Computed values

1. CoZn2Ge (P63/mmc): GGA-PBEsol E_f -0.16 eV atom⁻¹
2. rhombohedral Hf₂Ti₂Cr₃N₇ (R3m), external pressure of 6 GPa: GGA-PBEsol near-Fermi-level density of states (DOS, window half-width ≈ 0.4 eV) 0.330 states/eV per atom, spin polarisation of the electronic states near the Fermi level -19.14 %, maximum atom-resolved spin moment 2.127 μB
3. rhombohedral PtV₂Ge₄ (R3̄m): r²SCAN E_f -0.16 eV atom⁻¹
4. orthorhombic C₂H₂N₂S₂ (Pbca), external pressure of 1.5 GPa: GW (G0W0@r2SCAN) calculated band gap Eg 4.85 eV
5. tetragonal TiPd₂ (I4/mmm), uniaxial strain ε = -1.5% along [100]: MACE-MPA-0 (machine-learned potential) strain energy -0.093 meV/atom, axial stress under uniaxial loading (tensile positive) 0.126 GPa
6. orthorhombic CuCoSnSe₄ (Imma), ε_biax = +2% in the (001) plane: GGA-PBEsol average volume per atom 20.7 Å3/atom
7. monoclinic AuPTe₂ (Pm): r2SCAN+D3(BJ) average volume per atom 28.5 Å3/atom
8. Ca4Al4P4CN3 (I4mm): GGA-PBEsol lowest zone-center optical phonon frequency (negative if imaginary) -26.96 cm^-1
9. orthorhombic Ba₂IrPtIn₄ (Amm2), uniaxial strain ε = +2% along [010]: vdW-DF-C09 near-Fermi-level density of states (DOS, window half-width ≈ 0.2 eV) 0.415 states/eV per atom
10. cubic CsSrH₃ (Pm3̄m), uniaxial strain ∥ [001]: +2%, transverse dimensions constant: GW (G0W0@PBE) calculated band gap Eg 4.90 eV
11. tetragonal Sr₂CaBN₃ (P4/mmm): BEEF-vdW calculated band gap Eg 0.94 eV
12. 36H-SiC: GGA-PBEsol (remark: without LO-TO splitting) highest Γ-point phonon frequency 949 cm^-1 [experiment: SiC (3-layer polytype, F-43m): highest zone-centre phonon = 795 cm⁻¹ (Raman)]
13. rhombohedral Rb₃SbF₆ (R3), (0001) plane strained biaxially by +2%, remaining dimensions unchanged: PBEsol+D3(BJ) (remark: doubtful) hole eff. mass (directional harmonic avg.) 7.090 m₀
14. Ta4TeS7 (R3m): rev-vdW-DF2 near-Fermi-level density of states (DOS, window half-width ≈ 0.4 eV) 0.650 states/eV per atom
15. tetragonal LaCoPb (P4/nmm): r²SCAN (remark: doubtful) bulk elastic modulus 57 GPa
16. tetragonal ZrPt₆Cu (P4/mmm): GGA-PBEsol near-Fermi-level density of states (DOS, window half-width ≈ 0.2 eV) 0.852 states/eV per atom
17. C3S8 (P-1), at 4.5 GPa: optPBE-vdW calculated Eg^dir 1.403 eV
18. hexagonal Y₆FeAs₂ (P6̄2m): HSE12 magnetic moment 0.11 μB per atom
19. monoclinic C₇H₄Cl₂O (P2₁), external pressure of 2 GPa: r2SCAN+D3(BJ) a-axis lattice constant 3.559 angstrom, cell length b 14.61 angstrom, c-axis lattice parameter 5.886 angstrom, crystal density 1.904 g cm⁻³, average nearest-neighbor distance 1.250 angstrom, minimum first-shell distance around Cl 1.716 angstrom [experiment: C7H4Cl2O (P21): a = 3.809, b = 14.889, c = 6.201 Å (single crystal, 120 K, single-crystal X-ray diffraction, on the paper's own axes)]
20. trigonal Ag₇Ni₂Sn₃ (P3m1): GGA-PBEsol near-Fermi-level density of states (DOS, window half-width ≈ 0.4 eV) 0.570 states/eV per atom, spin polarisation of the electronic states near the Fermi level -13.50 %, maximum atom-resolved spin moment 0.267 μB
21. MgCd2HgS4 (P3m1), on the lattice of MgCd2HgSe4: PET-OMat-S (machine-learned potential) isotropic shear modulus μ (Hill approximation) 17.88 GPa, Hill-averaged Young's modulus 43.69 GPa, elastic constant C11 51.60 GPa, elastic constant C12 16.46 GPa, elastic constant C13 11.07 GPa, elastic constant C33 55.03 GPa
22. trigonal HfPt₂SSe₅ (P3m1): r2SCAN+rVV10 average volume per atom 22.3 Å3/atom
23. A15 Fe: HSE calculated band gap Eg 0.00 eV [experiment: Fe (Im-3m): band gap = 0 eV (a metal, no gap)]
24. orthorhombic Zr₂ScRh₃ (Immm): GGA-PBEsol average volume per atom 17.2 Å3/atom
25. hexagonal TiWInC (P6₃mc): GGA-PBEsol bulk elastic modulus 177 GPa
26. tetragonal Ag₂CuAu₂ (I4mm): r²SCAN E_f -0.01 eV atom⁻¹
27. tialite (Al₂TiO₅), ε_biax = -2.4% in the (001) plane: r²SCAN effective mass of electrons 2.29 m₀
28. tetragonal InVO₄ (I4₁/a): r²SCAN calculated band gap Eg 2.02 eV
29. dry ice (CO₂), external pressure of 1 GPa: SevenNet-l3i5+D3(BJ) (machine-learned potential) (remark: without LO-TO splitting) highest Γ-point phonon frequency 2365 cm^-1 [experiment: CO2 (alpha-CO2 (cubic), Pa-3): highest zone-centre phonon = 2344 cm⁻¹ (film, 65 K, infrared transmission spectroscopy)]
30. monoclinic CdZn₄Se₃Te₂ (Cm), ε_biax = +1.6% in the (001) plane: GGA-PBEsol (remark: doubtful) hole eff. mass (directional harmonic avg.) 0.186 m₀
31. TaSe2 (Fmm2), -2% biaxial strain in the (010) plane: optB88-vdW near-Fermi-level density of states (DOS, window half-width ≈ 0.2 eV) 0.836 states/eV per atom, mean Fermi speed 2.520 10⁵ m/s, strain energy 12.14 meV/atom, mean in-plane normal stress in the tension-positive convention -4.320 GPa
32. hexagonal RbAs₄N₃O₆ (P6/mmm), constrained to the KAs₄N₃O₆ lattice: DD-r2SCANH calculated Eg^dir 5.638 eV, median optical excitation energy 10.09 eV